Calculated properties

Task: estimate the AM05 result for chalcopyrite AgAlSe2 (biaxially strained by +1% in the (001) plane, cell otherwise fixed).
Answer: energy relative to the unstrained cell 1.839 meV/atom and mean in-plane stress, positive in tension 1.216 GPa

Q: What does PET-OMat-S (machine-learned potential) give for U [Im-3m, No. 229] (remark: doubtful: the cell is unstable against strain in DFT)?
A: The elastic constant C11 is 33.24 GPa, the elastic constant C12 is 137.9 GPa and the elastic constant C44 is 19.92 GPa.

Task: estimate the GGA-PBEsol result for Rb2Li4Ac2BiSb3 [Cm, No. 8].
Answer: volume 31.4 Å³ per atom

Task: estimate the GGA-PBEsol result for Sn4P5 [C2/m, No. 12].
Answer: elastic Debye temperature 250.2 K

Task: estimate the GGA-PBEsol result for PtGe2 [Pnnm].
Answer: volume 17.4 Å³ per atom
As measured, PtGe2 (Pnnm) has a volume of 17.39 Å³/atom (diffraction).

Q: What does SCAN give for CaMg3La2Pt4 [C222]?
A: The density of states within about 0.2 eV of the Fermi level is 0.497 states/eV per atom.

Q: What does r²SCAN give for Pb4SnS4Te [I4mm]?
A: The lattice constant a is 4.250 Å, the lattice constant c is 31.95 Å, the density is 6.924 g/cm³, the mean distance to the nearest neighbour is 2.832 Å, the shortest distance from Te to its first shell of neighbours is 3.148 Å and the longest distance from Te to its first shell of neighbours is 3.206 Å.

Q: What does r²SCAN give for Ni3PdPt4Pb4 [I4mm, No. 107]?
A: The lattice constant a is 5.652 Å, the lattice constant c is 13.34 Å, the density is 14.74 g/cm³, the mean distance to the nearest neighbour is 2.662 Å, the shortest distance from Pb to its first shell of neighbours is 2.697 Å and the longest distance from Pb to its first shell of neighbours is 3.007 Å.

Task: estimate the PET-OMat-S (machine-learned potential) result for Al4B3Sb7 [Imm2, No. 44].
Answer: bulk modulus 63 GPa

Task: estimate the MACE-MPA-0 (machine-learned potential) result for OsNi12Ga3 [P4/mmm].
Answer: shear modulus (Hill average) 84.45 GPa, Young's modulus (Hill average) 220.4 GPa, elastic constant C11 258.0 GPa, elastic constant C12 156.2 GPa, elastic constant C13 153.2 GPa and elastic constant C33 255.0 GPa

Task: estimate the r²SCAN result for FeB [I41/amd] (at 10 GPa).
Answer: density of states within about 0.2 eV of the Fermi level 0.473 states/eV per atom, spin polarisation near the Fermi level -17.52 % and largest spin moment on one atom 2.121 μB
As measured, FeB (Pnma) at ambient pressure has an ordered moment of 1.1 μB (for Fe, 4 K, magnetisation).

Task: estimate the DFT-LDA result for VMnAl2 [P4/mmm, No. 123] (-1.5% (001) biaxial strain).
Answer: volume 12.8 Å³ per atom

Task: estimate the r²SCAN result for Sr2Pd4ZnGe3 [P-4m2, No. 115].
Answer: density of states within about 0.2 eV of the Fermi level 0.479 states/eV per atom

Task: estimate the r²SCAN+rVV10 result for HfZr2S3Se3 [Cm] (+1.6% biaxial strain in the (001) plane).
Answer: hole mass (harmonic mean over directions) 0.725 m_e

Q: What does EAM (force field) give for AuAl8 [I4/mmm, No. 139]?
A: The shear modulus (Hill average) is 23.61 GPa, the Young's modulus (Hill average) is 64.53 GPa, the elastic constant C11 is 114.1 GPa, the elastic constant C12 is 60.73 GPa, the elastic constant C13 is 67.23 GPa and the elastic constant C33 is 106.4 GPa.

Q: What does PET-OMAD-S (machine-learned potential) give for Nb4W5 [P-3m1, No. 164]?
A: The volume is 16.5 Å³ per atom.